tetragonal Mg4Ta2Pd3Ir3 (#123); PET-OMat-S (machine-learned potential); shear modulus (VRH average): 47.14 GPa; Young's modulus (Voigt–Reuss–Hill average): 126.2 GPa; second-order elastic constant C11: 205.3 GPa; second-order elastic constant C12: 68.93 GPa; second-order elastic constant C13: 120.0 GPa; second-order elastic constant C33: 144.5 GPa
monoclinic Ba5MgTe5S (#8); PET-OMat-S+D3(BJ) (machine-learned potential); formation energy per atom: -1.6 eV atom⁻¹
rhombohedral C3H12AlN (#160), in the C3H12GaN lattice; rVV10 (remark: doubtful); mh* (harmonic average over directions): 3.089 mₑ
rhombohedral MnGeF4 (#166); r2SCAN-L (remark: doubtful: it includes the strain energy of another functional's geometry); formation energy per atom: -2.2 eV atom⁻¹
orthorhombic Mn5Co6Ge (#71), uniaxially strained by +2% along [001]; r²SCAN; atomic volume: 12 A^3/atom
coesite (SiO2) (C2/c), +1.6% biaxial strain in the (010) plane; r²SCAN; atomic volume: 12 A^3/atom [experiment: unstrained SiO2 (C2/c): volume = 11.38 Å³/atom (diffraction)]
RaPtCl6 (R-3m), +1.5% biaxial strain in the (0001) plane; MN12-SX; theoretical E_gap: 3.4 eV
1T-VTe2 (#164), -3% isotropic strain within the (0001) plane; LDA; atomic volume: 22 A^3/atom [experiment: unstrained VTe2 (C2/m): volume = 24.47 Å³/atom (diffraction)]
tetragonal MnGaSn (#139), NSP calculation; r²SCAN; DOS within ~0.4 eV of EF: 0.874 states/eV per atom; energy difference ΔE with respect to the ferromagnetically initialised state: 984.9 meV per Mn atom
Fe3Cu4 (R3), +3% biaxial strain in the (10-10) plane; r²SCAN; DOS within ~0.2 eV of EF: 0.632 states/eV per atom; spin polarization near the Fermi level: -54.67 %; maximum site-projected spin moment: 2.911 μ_B
Ni2AgS4 (P2/m), at 9 GPa; r²SCAN; cell parameter a: 5.701 Å; length of lattice vector b: 6.906 Å; lattice parameter c: 5.968 Å; D_calc: 5.410 g/cm3; mean NN distance: 2.230 Å; minimum first-shell distance around S: 2.169 Å
layered perovskite LaLiTiO4, P = 9 GPa; HSE06+BSE (remark: doubtful); lowest direct exciton binding energy: 0.559 eV; photon energy of the first optically allowed exciton resonance: 4.041 eV; BSE refractive index at 589 nm: 2.135
tetragonal Ba4Ge3O10 (#139); r²SCAN; formation energy per atom: -2.5 eV atom⁻¹
Cu3IrAl8 (Pm-3m); r²SCAN; DOS within ~0.4 eV of EF: 0.379 states/eV per atom; shear modulus (VRH average): 52.96 GPa; Young's modulus (Voigt–Reuss–Hill average): 137.4 GPa; second-order elastic constant C11: 166.5 GPa; second-order elastic constant C12: 86.46 GPa; second-order elastic constant C44: 63.90 GPa
orthorhombic Ag2CaSiS4 (#31), +3% isotropic strain within the (001) plane; TASK; theoretical E_gap: 3.3 eV
BaTaCoO6 (P312), spins up-up-down; HSE; maximum site-projected spin moment: 1.804 μ_B
rhombohedral NbSeSH (#160), uniaxially strained by -4.5% along [11-20]; LDA; mh* (harmonic average over directions): 0.720 mₑ
HfTaZr (P3m1); RPA@r2SCAN (remark: doubtful: it includes the strain energy of another functional's geometry); formation energy per atom: 0.2 eV atom⁻¹
cubic ordered NbVRuAl0.75Ga0.25 (#215), in the Nb4Mn4Ru4Al3Ga lattice; GGA-PBEsol; DOS within ~0.4 eV of EF: 0.595 states/eV per atom; spin polarization near the Fermi level: 3.45 %; maximum site-projected spin moment: 1.881 μ_B
A15 Cr; rSCAN; atomic volume: 11 A^3/atom [experiment: Cr (Im-3m): volume = 11.99 Å³/atom (diffraction)]
monoclinic ordered Pb3Cd2Se2Te0.5S2.5 (#6); GGA-PBEsol; formation energy per atom: -0.5 eV atom⁻¹
ThCr2Si2-type BaPd2As2, P = 3 GPa; PBEsol+DMFT; largest persistent d-electron local moment in the paramagnet: 0.018 μ_B; max. instantaneous d moment: 0.704 μ_B; m*/m_band: 1.023
Ta3Os (Pm-3n), -1.5% uniaxial strain along [110]; mBEEF; atomic volume: 16 A^3/atom
β-MoB (Cmcm), +1% biaxial strain in the (100) plane; rSCAN; theoretical E_gap: 0.0 eV [experiment: unstrained MoB (β, Cmcm): band gap = 0 eV (metallic, no gap)]